Computed values

Within PET-OMAD-S (machine-learned potential), BaLaCu2Zn2 (P-3m1) (remark: doubtful: it relaxed to a cell whose proportions differ from the given one's by over 8%; without LO-TO splitting) is found to have a highest-frequency Γ mode without LO–TO splitting of 149 cm⁻¹.
Y4Te3S4 (C2/m) was studied in PBEsol (remark: without LO-TO splitting), where its highest-frequency Γ mode without LO–TO splitting equals 322 cm⁻¹.
CaPtGa (P63/mmc) was studied in SevenNet-l3i5 (machine-learned potential) (remark: without LO-TO splitting), where its highest-frequency Γ mode without LO–TO splitting equals 196 cm⁻¹.
MoCr7 (I4/mmm) (-2% (001) biaxial strain) was studied in HSE06 (remark: without LO-TO splitting), where its highest-frequency Γ mode without LO–TO splitting equals 358 cm⁻¹.
Within HISS, HfTi2 (P6/mmm) (remark: without LO-TO splitting) is found to have a highest-frequency Γ mode without LO–TO splitting of 198 cm⁻¹.
SrRhGeSi2 (I4mm) was studied in PBEsol (remark: without LO-TO splitting), where its highest-frequency Γ mode without LO–TO splitting equals 353 cm⁻¹.
Within MACE-MPA-0+D3(BJ) (machine-learned potential), InGa5As6 (P3m1) (remark: without LO-TO splitting) is found to have a highest-frequency Γ mode without LO–TO splitting of 263 cm⁻¹.
Within LDA, CuGaSeTe (I212121) (+2.4% (100) biaxial strain) (remark: without LO-TO splitting) is found to have a highest-frequency Γ mode without LO–TO splitting of 222 cm⁻¹.
SbGa3N3As (P3m1) was studied in r2SCAN (remark: without LO-TO splitting), where its highest-frequency Γ mode without LO–TO splitting equals 654 cm⁻¹.
Within PBEsol, FrInTe2 (P63/mmc) (remark: without LO-TO splitting) is found to have a highest-frequency Γ mode without LO–TO splitting of 158 cm⁻¹.
Within LDA, 3R-MoS2 (R3m) (-2% uniaxial strain parallel to [1-100]) (remark: without LO-TO splitting) is found to have a highest-frequency Γ mode without LO–TO splitting of 475 cm⁻¹. In experiments on unstrained MoS2 (P63/mmc), the highest zone-centre phonon is 470 cm⁻¹ (300 K, infrared reflectivity).
MgCd3SeTe3 (P3m1) (+1.5% uniaxial strain along [11-20], other dimensions held) was studied in PBEsol (remark: without LO-TO splitting), where its highest-frequency Γ mode without LO–TO splitting equals 257 cm⁻¹.
Within Stillinger-Weber (force field), Hg4ZnSe2Te3 (R3m) (remark: without LO-TO splitting) is found to have a highest-frequency Γ mode without LO–TO splitting of 289 cm⁻¹.
Within r2SCAN, brownmillerite Sr2In2O5 (+1.6% uniaxial strain parallel to [100]) (remark: without LO-TO splitting) is found to have a highest-frequency Γ mode without LO–TO splitting of 701 cm⁻¹.
Within PBEsol, B4N2PAs (R3m) (remark: without LO-TO splitting) is found to have a highest-frequency Γ mode without LO–TO splitting of 1061 cm⁻¹.
Within PBEsol, In3Ga2P3Bi2 (R3m) (constrained to the In3Ga2P3Sb2 lattice) (remark: without LO-TO splitting) is found to have a highest-frequency Γ mode without LO–TO splitting of 346 cm⁻¹.
Ruddlesden-Popper Ba2ZrO4 (I4/mmm) (at 3 GPa) was studied in r2SCAN+D3(BJ) (remark: without LO-TO splitting), where its highest-frequency Γ mode without LO–TO splitting equals 552 cm⁻¹.
Within HSE06, RhPd5 (P4/mmm) (-3% biaxial strain parallel to (100), zero out-of-plane strain) (remark: without LO-TO splitting) is found to have a highest-frequency Γ mode without LO–TO splitting of 265 cm⁻¹.
SrSi2 (P63mc) was studied in PBEsol (remark: without LO-TO splitting), where its highest-frequency Γ mode without LO–TO splitting equals 411 cm⁻¹.
GaSbSe4 (P-42c) was studied in r2SCAN+D3(BJ) (remark: without LO-TO splitting), where its highest-frequency Γ mode without LO–TO splitting equals 291 cm⁻¹.
Within r2SCAN, FeRu3Al4 (P4/mmm) (remark: without LO-TO splitting) is found to have a highest-frequency Γ mode without LO–TO splitting of 376 cm⁻¹.
Sn2PbSi (I-42d) (+1% uniaxial strain along [110]) was studied in MACE-MPA-0 (machine-learned potential) (remark: without LO-TO splitting), where its highest-frequency Γ mode without LO–TO splitting equals 245 cm⁻¹.
Cr2Ir (Fd-3m) was studied in r2SCAN (remark: without LO-TO splitting), where its highest-frequency Γ mode without LO–TO splitting equals 288 cm⁻¹.
Within PBEsol, Ta2AlC MAX phase (P63/mmc) (-2% (11-20) biaxial strain) (remark: without LO-TO splitting) is found to have a highest-frequency Γ mode without LO–TO splitting of 717 cm⁻¹.
Within HSE06+D3(BJ), ThOHBr (R-3m) (constrained to the ThOHCl lattice) (remark: without LO-TO splitting) is found to have a highest-frequency Γ mode without LO–TO splitting of 1376 cm⁻¹.
InZrF5 (Imm2) was studied in PBEsol (remark: without LO-TO splitting), where its highest-frequency Γ mode without LO–TO splitting equals 578 cm⁻¹.
ordered W0.5Mo0.5Rh (P4/mmm) was studied in r2SCAN (remark: without LO-TO splitting), where its highest-frequency Γ mode without LO–TO splitting equals 220 cm⁻¹.
Within rVV10, Ca3Tl3SeS2Cl3 (Cm) (+2% uniaxial strain along [100], other dimensions held) (remark: without LO-TO splitting) is found to have a highest-frequency Γ mode without LO–TO splitting of 236 cm⁻¹.
Within PBEsol, ordered MgSe0.75Te0.25 (Cm) (-1% uniaxial strain parallel to [010]) (remark: without LO-TO splitting) is found to have a highest-frequency Γ mode without LO–TO splitting of 306 cm⁻¹.
Y2ScPt6Pd3 (C2/m) (-0.75% (010) biaxial strain) was studied in PET-MAD-S 1.6 (machine-learned potential) (remark: without LO-TO splitting), where its highest-frequency Γ mode without LO–TO splitting equals 222 cm⁻¹.
Within r2SCAN, MgCd2ZnSe4 (Pm) (under 2 GPa) (remark: without LO-TO splitting) is found to have a highest-frequency Γ mode without LO–TO splitting of 294 cm⁻¹.
Within r2SCAN, Cu2InGaO4 (P-6m2) (remark: without LO-TO splitting) is found to have a highest-frequency Γ mode without LO–TO splitting of 740 cm⁻¹.